First-principles data

formula & space group & system & lab value & method & remark & result \\
\hline
monoclinic In$_2$YSc$_3$N$_6$ & #12 & - & - & PBE & doubtful: it includes the strain energy of another functional's geometry & ΔE$_f$ -1.09 eV atom⁻¹ \\
h-BN & P63/mmc & +3% uniaxial strain along [11-20] & - & rev-vdW-DF2 & - & energy difference ΔE with respect to the unstrained lattice 19.75 meV/atom; σ$_{uniaxial}$ (tensile > 0) 23.42 GPa \\
cubic NbTa$_3$C$_4$ & #221 & (001) in-plane biaxial strain of +0.8% & - & PBEsol & - & electronic DOS g(E$_F$) 0.351 states/eV per atom \\
rhombohedral PtRbCsCl$_3$Br$_3$ & #160 & - & - & r2SCAN & - & ΔE$_f$ -1.42 eV atom⁻¹ \\
orthorhombic Sn$_3$Co$_2$Fe & #65 & - & - & PBEsol & - & V/N 16.6 A^3/atom \\
tetragonal VMgO$_2$S & #123 & - & - & MACE-MPA-0 (machine-learned potential) & - & elastic stiffness constant C$_{44}$ 9.50 GPa; Poisson's ratio from the Hill-averaged bulk and shear moduli 0.319 \\
CuInS2 & P3m1 & - & CuInS2 (I-42d): volume = 21.22 Å³/atom (diffraction) & PBEsol & - & V/N 20.8 A^3/atom \\
rhombohedral AlBN$_2$ & #160 & - & - & PBEsol & - & wavenumber of the lowest-lying optical phonon at the Brillouin zone centre (negative if imaginary) 300.7 cm^-1 \\
double perovskite MoZnBa$_2$O$_6$ & - & P = 4 GPa & - & LDA+U & - & calculated smallest valence-to-conduction band gap at the same k-point 2.329 eV \\
orthorhombic CrCaBO$_4$ & #37 & - & - & r2SCAN & - & maximum site-projected spin moment 2.840 μB \\
hexagonal NbS$_2$ & #194 & - & - & LDA & - & density of states N(E) averaged over approximately E$_F$ ± 0.2 eV 0.837 states/eV per atom \\
monoclinic GaIn$_4$PSb$_4$ & #8 & - & - & MACE-MPA-0 (machine-learned potential) & - & V/N 32.6 A^3/atom \\